Calculated properties

According to HSEsol, PtTe (No. 166) has a TD of 189 K.

According to B3LYP, corundum-type V2O3 (R-3c) has a TD of 674 K. In the lab, V2O3 (R-3c) shows a Debye temperature of 580 K.

According to HSEsol, chalcopyrite CuInS2 (I-42d) has a TD of 294 K. As measured, it has a Debye temperature of 264 K (bulk).

At the B3LYP level, zinc-blende gallium phosphide shows a TD of 450 K. Measurements on GaP (F-43m) find a Debye temperature of 445 K (cubic, 300 K).

According to B3LYP, B1 zirconium carbide has a TD of 715 K. In the lab, ZrC (Fm-3m) shows a Debye temperature of 700 K (from elastic constants, per gram-atom basis, average or preferred value).

At the HSEsol level, Er3Al5O12 (erbium aluminum garnet) (No. 230) shows a TD of 644 K. When it is measured, the Debye temperature is 630 K.

According to B3LYP, half-Heusler titanium nickel tin (No. 216) has a TD of 395 K. Experimentally, TiNiSn (F-43m) has a Debye temperature of 417 K (calorimetric, low-temperature specific heat).

According to HSE06, rock-salt titanium nitride has a TD of 967 K. Measurements on it find a Debye temperature of 636 K (B1, calorimetric, computed per mole of metal atoms, not per mole of all atoms, low-temperature specific heat).

At the r2SCAN0 level, rhombohedral S (R-3) shows a TD of 165 K. In experiments on S (α, orthorhombic, Fddd), the Debye temperature is 250 K (40 K).

According to HSEsol, bromellite (beryllium oxide) has a TD of 1284 K. Measurements on it find a Debye temperature of 1173 K (approximate).

According to PBE0, cubic barium stannate has a TD of 517 K. Experimentally, it has a Debye temperature of 522 K (ceramic, from elastic constants, 95% dense, ultrasonic pulse-echo).

According to r2SCANh, KI (Fm-3m) has a TD of 137 K. In experiments on it, the Debye temperature is 131 K (single crystal).